Measurements on NdPO4 (P21/c) find a formation enthalpy of -1965 kJ/mol (monazite, powder, 298.15 K, high temperature drop solution calorimetry). According to vdW-DF2, neodymium orthophosphate in P21/c has a formation energy of -3.15 eV per atom.